DFT results

## orthorhombic BaAg2VS4 (I222)
DFT-PBEsol results
volume: 22.4 A^3/atom

## tetragonal BeCdSn2P4 (I-4)
PET-OMAD-S (machine-learned potential) results
volume: 22.1 A^3/atom

## orthorhombic V5Pt (Cmmm)
DFT-PBEsol results
volume: 13.2 A^3/atom

## AgInSiSe4 (I-4)
WC results
harmonic mean of the directional hole effective masses: 0.346 m₀

## chalcopyrite CdGeAs2 (I-42d)
AM05 results
heat of formation: -0.07 eV atom⁻¹
measured: formation enthalpy -0.168 eV/atom

## cubic GaVO4 (F-43m)
LDA+U results
Voigt-Reuss-Hill Poisson ratio ν_VRH: 0.416
isotropic aggregate V_P: 7.338 km/s
v_t (polycrystal): 2.788 km/s
Θ_D (elastic): 336.8 K

## Ta (Im-3m), -1.5% biaxial strain in the (111) plane, other dimensions held
DFT-r2SCAN results
electronic density of states near the Fermi level (within about 0.2 eV): 1.245 states/eV per atom
average band velocity magnitude at E_F: 6.317 10⁵ m/s
free-carrier plasma energy averaged over all directions: 9.141 eV
in-plane Drude plasma frequency: 9.147 eV
Drude plasma energy ħω_p along the c axis: 9.130 eV
product of resistivity and electron mean free path, averaged over directions: 4.207 10⁻¹⁶ Ω m²
measured: unstrained Ta (Im-3m): plasma energy 6.2 eV, plasma energy 7.2 eV (295 K, Drude fit)

## B1 AgCl, +1.6% uniaxial strain along [111], other dimensions held
rSCAN results
calculated energy gap: 1.38 eV
measured: unstrained AgCl (rock-salt, Fm-3m): band gap 3.3 eV (indirect)

## cubic MgBe3Se4 (P-43m)
DFT-PBEsol results
average electron effective mass: 0.41 m₀

## tetragonal Ti4RuPd (P4/mmm), -3% biaxial strain in the (001) plane, other dimensions held
DFT-r2SCAN results
lowest zone-center optical phonon frequency (negative if imaginary): 113.4 cm⁻¹

## monoclinic BaNb2O6 (C2/m), -2.4% uniaxial strain along [001]
DFT-PBEsol results
calculated energy gap: 3.32 eV
measured: unstrained BaNb2O6 (C2221): band gap 3.84 eV (powder, diffuse reflectance)

## orthorhombic V3GeS8 (Immm)
DFT-HSE06 results
volume: 18.3 A^3/atom

## Y4ScAlN6 (C2/m)
DFT-PBEsol results
Θ_D (elastic): 640.7 K

## In2Ga2S3Se (P3m1), at 3 GPa
HSE06+D3 results
calculated direct band gap: 1.914 eV

## orthorhombic Zn7S3Te4 (Imm2), +3% shear strain between [001] and [100]
AM05 results
calculated energy gap: 0.60 eV

## tetragonal Ru6ZnSi (P4/mmm)
DFT (LDA) results
volume: 12.9 A^3/atom